[GGA-PBE] tetragonal CsI2Rb (space group P4/mmm) (remark: doubtful): harmonic average of the effective mass of holes over crystal directions = 1.083 m_e
[RPBE] tetragonal NNbO (space group I41md): harmonic average of the effective mass of holes over crystal directions = 0.505 m_e
[DFT-LDA] Mg4SSeTe2 (space group Imm2) (remark: doubtful): harmonic average of the effective mass of holes over crystal directions = 0.605 m_e
[DFT-LDA] WS2 (space group P63/mmc), +2.4% biaxial strain in the (0001) plane: harmonic average of the effective mass of holes over crystal directions = 0.559 m_e [measured: WS2 (single-layer 2H, P63/mmc): hole mass = 0.45 m_e (monolayer, doped, 85 K, ARPES)]
[PBE+D2] Zr2Br5Cl3 (space group P1), +2.4% biaxial strain in the (010) plane (remark: doubtful): harmonic average of the effective mass of holes over crystal directions = 1.808 m_e
[vdW-DF-cx] CaCl2-type CaBr2 (space group Pnnm), +2.4% biaxial strain in the (100) plane, other dimensions held: harmonic average of the effective mass of holes over crystal directions = 0.893 m_e, E_strained − E_unstrained = 5.777 meV/atom, mean biaxial stress (tension positive) = 1.118 GPa
[r2SCAN meta-GGA] tetragonal Cl2K2Na2O (space group I4/mmm) (remark: doubtful): harmonic average of the effective mass of holes over crystal directions = 1.597 m_e
[DFT-LDA] monoclinic Al3As2Sb (space group Cm) (remark: doubtful): harmonic average of the effective mass of holes over crystal directions = 0.226 m_e